First-principles data

Within r²SCAN, the (001) surface of orthorhombic MnP (Pnma) (5.8 Å film) (remark: doubtful: it includes the strain energy of another functional's geometry) is found to have a surface energy of 1.56 J/m².

Within GGA-PBE, a PtNiSi2(100) slab (Pmn2_1, orthorhombic) (3.5 Å thin film) is found to have a density of states within about 0.2 eV of the Fermi level of 0.616 states/eV per atom.

Within GGA-PBEsol, ordered AlSb0.25As0.75 (P-43m, cubic) is found to have a density of 3.860 g/cm³, a mean distance to the nearest neighbour of 2.499 Å, a lattice constant a of 5.804 Å, a mean distance from As to its 4 nearest neighbours of 2.484 Å and a mean distance from Sb to its 4 nearest neighbours of 2.606 Å.

Within DFT-LDA, a neutral sulfur vacancy (next to 3 Cr) in WCrS4 (P-6m2, hexagonal) (24-atom supercell) (remark: doubtful) is found to have a net spin moment of the cell of 4 μB and a largest spin moment on one atom of 1.423 μB.

Within HSEsol, O3-sodium cobalt oxide is found to have a calculated smallest direct gap of 3.959 eV.

Within PET-OMat-S (machine-learned potential), the (11-20) surface of CdGeP2 (R3m) (4.0 Å film) is found to have a surface energy of 0.29 J/m².

Within r²SCAN, Ba2SrHfTi2O9 (Cmmm, orthorhombic) (remark: doubtful: the cell and its end members may not have kept one structure) is found to have an energy of mixing from Ba2SrTi3O9 and Ba2SrHf3O9 in the Cmmm structure of 9.049 meV/atom.

a ZrMoIr2Si2(100) slab (Pmn2_1, orthorhombic) (5.7 Å thin film) was studied in DFT-LDA, where its density of states within about 0.2 eV of the Fermi level equals 0.764 states/eV per atom.

Within rSCAN, a W2MoSi6(001) slab (C222, orthorhombic) (19.9 Å thin film) is found to have a calculated band gap of 0.00 eV.

an IrPdGe2(010) slab (Pmc2_1, orthorhombic) (18.6 Å thin film) was studied in r²SCAN, where its calculated band gap equals 0.00 eV.

The (010) facet of bismuth niobate (BiNbO4) (P2/c, monoclinic) (11.5 Å thin film) was studied in HSE06@PBE, where its ionization energy equals 7.85 eV.

Within PBE+D3(BJ), the (010) surface of InAl2Sb3 (Imm2) (6.7 Å film) is found to have an ionization energy of 4.72 eV.

Within HSE06@PBE, a GaAlO3(10-11) slab (R-3, rhombohedral) (4.0 Å thin film) is found to have a calculated smallest direct gap of 4.382 eV. When GaAlO3 (alloy, R-3c) is measured, the band gap is 6.45 eV (film, XPS energy-loss onset).

wurtzite BP (P63mc) was studied in DFT-LDA, where its calculated widest gap near the Fermi level equals 0.786 eV and its calculated gap between filled and empty levels equals 0.786 eV. In the lab, BP (F-43m) shows a band gap of 2.0 eV (300 K).

Neutral molybdenum on the niobium site in NbMo2 (P-3m1, trigonal) (27-atom supercell) was studied in r²SCAN, where its mean outward shift of the defect site's first shell of neighbours equals -0.020 Å and its largest shift of a host atom equals 0.028 Å.

Sc2InAl3N6 (P31m, trigonal) was studied in PET-OMat-S+D3(BJ) (machine-learned potential), where its bulk modulus equals 159 GPa.